TaTi2 (Cmmm); GGA-PBEsol; formation energy: 0.10 eV per atom
Ga2SeTe2 (Imm2); PET-OMAD-S+D3(BJ) (machine-learned potential); formation energy: -0.31 eV per atom
SbSnPS6 (R3); r²SCAN; formation energy: -0.14 eV per atom
CoAg2AuIn2 (P-4m2); r²SCAN; formation energy: 0.16 eV per atom
VCo2Ge (Fm-3m); PET-OMat-S (machine-learned potential); formation energy: -0.24 eV per atom
InPS2 (R-3m); r²SCAN+D3(BJ) (remark: doubtful: it includes the strain energy of another functional's geometry); formation energy: -0.08 eV per atom
TiFeAs (P-62m); RPA@r²SCAN (remark: doubtful: it includes the strain energy of another functional's geometry); formation energy: -0.67 eV per atom
ordered Pd2Al1.5Ga1.5 (Pm), Pm site ordering, fraction of unlike pairs = 61%; PET-OMAD-S (machine-learned potential); formation energy: -0.67 eV per atom
CaMoO4 (P4/nbm); RPA@r²SCAN; formation energy: -2.58 eV per atom [measured: CaMoO4 (I41/a): formation enthalpy -1541.4 kJ/mol (single crystal, 298 K)]
MgHfPd2 (Fm-3m); r²SCAN-L; formation energy: -0.66 eV per atom
TiSi2 (Cmmm); GGA-PBEsol; formation energy: -0.53 eV per atom [measured: TiSi2 (Fddd): formation enthalpy -171 kJ/mol (solute-solvent drop calorimetry)]
LuZrN2 (P4/mmm); AM05; formation energy: -2.09 eV per atom
Ta2Nb3Au (Cmmm); GGA-PBEsol; formation energy: -0.05 eV per atom
C12H10CuN12 (P-1); LDA (remark: doubtful: it includes the strain energy of another functional's geometry); formation energy: -0.07 eV per atom
HfPt7 (I4/mmm); LDA (remark: doubtful: it includes the strain energy of another functional's geometry); formation energy: -0.57 eV per atom
WVO4 (I41md); LDA (remark: doubtful: it includes the strain energy of another functional's geometry); formation energy: -2.62 eV per atom
ordered Sr0.25Ca0.75Cu (P3m1); PET-OMAD-S (machine-learned potential); formation energy: -0.08 eV per atom
TaV2N3 (R32); GGA-PBEsol; formation energy: -1.33 eV per atom
C18H4I4N4S4 (P-1); PET-OMat-S+D3(BJ) (machine-learned potential); formation energy: 0.12 eV per atom
ZrTiSe3Te (Cm); r²SCAN-L (remark: doubtful: it includes the strain energy of another functional's geometry); formation energy: -1.24 eV per atom
Mg2Co2Si (P4/mbm); GGA-PBEsol; formation energy: -0.24 eV per atom
Cd3SeTe2 (C2/c); vdW-DF2 (remark: doubtful: it includes the strain energy of another functional's geometry); formation energy: -0.29 eV per atom
B2NSb (P3m1); optB88-vdW (remark: doubtful: it includes the strain energy of another functional's geometry); formation energy: 0.75 eV per atom
MgGa2SnO6 (R3); LDA (remark: doubtful: it includes the strain energy of another functional's geometry); formation energy: -2.30 eV per atom
Fe3Zn (I4/mmm); MACE-MPA-0 (machine-learned potential) (remark: doubtful: it relaxed to a cell whose proportions differ from the given one's by over 8%); formation energy: 0.05 eV per atom
NbPt4S6Se4 (P3m1); rev-vdW-DF2; formation energy: -0.53 eV per atom
MgPt5P (P4/mmm); LAK (remark: doubtful: it includes the strain energy of another functional's geometry); formation energy: -0.62 eV per atom
ordered NbMoSe0.5Te3.5 (P3m1); rev-vdW-DF2; formation energy: -0.37 eV per atom
BeCd3Se2Te2 (Pmm2); r²SCAN; formation energy: -0.60 eV per atom
RhCuZn4 (C2/m); PET-OMAD-S (machine-learned potential); formation energy: -0.24 eV per atom
Ba2LaRuO6 (P-1); vdW-DF-cx (remark: doubtful: it includes the strain energy of another functional's geometry); formation energy: -2.74 eV per atom
NaLaZr2O6 (Pmn21); HSE06; formation energy: -3.38 eV per atom